At the r²SCAN+rVV10 level, AuTeI in P21/c shows a hydrostatic pressure coefficient of the energy gap of -104 meV/GPa, a computed derivative of the band gap with respect to ln V of 1.71 eV and a K of 16.5 GPa.
According to r2SCAN, In4Pd4Ba3 in Immm has an energy width ΔE of the hyperbolic window of 0.00 eV and a mean imaginary part of the interband dielectric function from 800 to 2500 nm of 27.
According to r²SCAN+U, ZrCuKF7 in Cmcm has a volume of 13 Å³ per atom. Measurements on it find a volume of 13.39 Å³/atom (diffraction).
At the r²SCAN+SOC level, KGa(CO3)2 in R-3 shows a spin splitting of the valence band of 0.00 meV, a linear-in-k valence-band spin-splitting parameter of 0.00 eV Å, a spin-splitting energy ΔE (CB) of 0.00 meV and a spin-splitting strength α in the conduction band of 0.00 eV Å.
At the r²SCAN+U shifted to the HSE06 gap level, TlCeIn2I6 in R3 shows a n(0) of 2.03, a high-frequency dielectric constant ε∞ of 4.12, an optical constant n at 589 nm of 2.11, a double refraction at long wavelengths of 0.033, a refractive-index anisotropy at 589 nm of 0.041 and an Abbe number Vd of 17.
At the r2SCAN level, NiY2As2 in P63/mmc shows a shear modulus of 54.5 GPa, a Young's modulus of 139 GPa, a Poisson's ratio of 0.27, a density of 6.22 g/cm³, a K of 100 GPa and a universal elastic anisotropy (AU) of 0.15.
At the r²SCAN+rVV10 level, C14H9IN4O2 in P-1 shows an E_form of 0.1 eV atom⁻¹.
According to r2SCAN, Cs3(AsF6)F in P4/mbm has a shortest As–F bond length of 1.89 angstrom and a shortest Cs–F bond length of 2.98 angstrom.
At the HSE06 level, V3Th2KO12 in C2/c shows a computed energy band gap of 4.9 eV.
According to r2SCAN, Ta4CoAl in P4/mcc has a D(EF) with spin-orbit interaction of 0.94 per eV per atom and a cohesive energy including spin-orbit coupling of 6.59 eV atom⁻¹.
According to r2SCAN, Zn5Y4Si6 in Cmc21 has a 4d orbital population per Y atom (occupied states) of 2.3, a band center ε_4d − EF of occupied Y states of -3.04 eV, a 3d orbital population per Zn atom (occupied states) of 9.9, a band center ε_3d − EF of occupied Zn states of -8.07 eV, a 3p orbital population per Si atom (occupied states) of 3.5 and a band center ε_3p − EF of occupied Si states of -3.07 eV.
At the r²SCAN+U level, ZnCr2PaO8 in F222 shows a shortest Cr–O bond length of 1.71 angstrom, a shortest Pa–O bond length of 2.14 angstrom and a shortest Zn–O bond length of 2.18 angstrom.
According to r2SCAN, YAgW2O8 in P1 has a volume of 13 Å³ per atom.
At the r²SCAN+rVV10 level, AlYC in Cmcm shows a dip position in the reflection spectrum of 490 nm and a dip reflectance of 39 %.
At the r²SCAN+U level, VSnF5 in Immm shows an electron effective mass along b of 23 m₀ and an electron effective mass along c of 48 m₀.
According to r2SCAN, ordered TaPtGa0.5Al0.5 in Pm has a shortest Pt–Al bond length of 2.59 angstrom, a shortest Ta–Pt bond length of 2.60 angstrom and a shortest Pt–Ga bond length of 2.61 angstrom.
At the r2SCAN level, Cu2ScSr in P4/mmm shows a small-sphere absorption in water over the 400–700 nm range of 26 μm²/μm³ and a small-sphere absorption in water over the 700–1350 nm range of 10 μm²/μm³.
At the r²SCAN+rVV10 level, Au2PoS in Cm shows an unscreened free-electron (Drude) plasma energy of 1.90 eV, a lowest bare plasma energy over all polarisations of 1.17 eV, a lowest plasmon energy of 11.34 eV, an interband threshold energy Eib of 0.90 eV, an absorptance averaged over the solar spectrum in the opaque limit of 53 % and a visible transmittance T_vis at a film thickness of 10 nm of 26 %.
At the r2SCAN level, CuIr3La2Sb4 in P-4m2 shows an optical dielectric constant (real part, 633 nm) of 3.1 and an ε″(633 nm) of 11.
At the HSE06 level, Ac3Na4SbS8 in R-3m shows a computed band gap including spin-orbit coupling of 2.52 eV.
At the r2SCAN level, Ta9O21(PO4) in I-4 shows a bulk elastic modulus of 198 GPa.
According to r²SCAN+rVV10, C8H20I4N2O2Pb in C2/c has a 5p orbital population per I atom (occupied states) of 5.5 and an I 5p-band center vs. VBM (occupied states) of -1.34 eV.
According to r²SCAN+rVV10, YbCaAsCl in R3m has a mean imaginary part of the interband dielectric function from 800 to 2500 nm of 4.6.
According to r²SCAN+U+rVV10, Mn3GeI8 in R-3m has a volume of 34 Å³ per atom.
At the r²SCAN+rVV10 shifted to the HSE06 gap level, PtCs2Te2 in Immm shows a n(0) of 2.51, a high-frequency dielectric constant ε∞ of 6.32, an optical constant n at 589 nm of 2.86, a double refraction at long wavelengths of 0.696, a refractive-index anisotropy at 589 nm of 1.127 and a direct absorption onset at α = 1 μm⁻¹ of 2.42 eV.
According to r²SCAN+SOC, SrZrSiO5 in C2/c has a spin splitting of the valence band of 0.00 meV, a linear-in-k valence-band spin-splitting parameter of 0.00 eV Å, a spin-splitting energy ΔE (CB) of 0.00 meV and a spin-splitting strength α in the conduction band of 0.00 eV Å.
According to r²SCAN+U, C-type VP3O9 has a me* at 20° from the (100) plane normal of 15 m₀ and a me* at 20° from c of 23 m₀.
According to r2SCAN, Ga4Pt2MgY in Amm2 has a mean Bader charge on yttrium atoms of 1.73 e, a mean Bader charge on magnesium atoms of 1.61 e, a mean Bader charge on platinum atoms of -1.78 e and a mean Bader charge on gallium atoms of 0.06 e.
At the r2SCAN level, TlSH in Cmcm shows an electric field gradient Vzz at S of 15.7 ×10²¹ V/m², an asymmetry parameter η of the S EFG tensor of 0.11, an absolute value of eQV_zz/h at the sulfur nucleus of 26.4 MHz and a highest NQR transition frequency for S of 13.2 MHz.
At the r²SCAN+rVV10 level, TlRbCsBr3 in P21/m shows a conduction-band effective mass of 1.90 m₀.
According to r2SCAN, PuNiIr in Imma has a Pu 6d contribution to N(EF) in states per eV per Pu atom of 0.41, a Pu 5f contribution to N(EF) in states per eV per Pu atom of 1.59, a Ni 3d contribution to N(EF) in states per eV per Ni atom of 0.60 and an Ir 5d contribution to N(EF) in states per eV per Ir atom of 0.62.
At the r²SCAN+rVV10 shifted to the HSE06 gap level, CeLiCsS3 in P21/m shows a refractive index for 589 nm light polarised at an angle of 27° to the a-axis of 2.19, an index of refraction for b-polarized light (589 nm) of 2.55 and a refractive index at 46° from [001] at a wavelength of 589 nm of 2.57.